First-principles data

When ZrGe5N8 (space group R-3m) is calculated with DD-RSH-CAM, the computed min. direct gap is 2.364 eV. We ran WC on zinc-blende SiGe (+1% biaxial strain in the (111) plane) and found that its E_strained − E_unstrained is 2.531 meV/atom and its direction-averaged in-plane stress σip (positive for tension) is 1.871 GPa. When Ba10InGa (space group I4/mmm) is calculated with MACE-MPA-0 (machine-learned potential), the compression modulus is 13 GPa. When Ga3Al2N2As3 (space group R3m) is calculated with HSE06, the N(E) within ~0.2 eV of EF is 0.063 states/eV per atom. When SnSi2 (space group I-4m2) (+2% biaxial strain in the (001) plane, other dimensions held) is calculated with B3LYP, the computed band-gap energy is 1.48 eV. We ran r²SCAN on Ba2SH2 (space group P-3m1) (at 1.5 GPa) and found that its εs is 9.8. When rock-salt TaC (space group Fm-3m) (-0.8% biaxial strain in the (110) plane) is calculated with optB86b-vdW, the N(E) within ~0.2 eV of EF is 0.312 states/eV per atom, the Fermi velocity averaged over the Fermi surface is 9.483 10⁵ m/s, the intraband plasma frequency ωp (isotropic average) is 8.249 eV and the (ρλ)_avg over directions is 6.980 10⁻¹⁶ Ω m². Measurements on unstrained TaC (Fm-3m) find a plasma energy of 7.9 eV (fit to optical phase data). When KAuSe (space group Pnma) is calculated with r²SCAN, the atomic volume is 32.7 A^3/atom. In experiments on KAuSe (Cmcm), the volume is 29.27 Å³/atom (diffraction).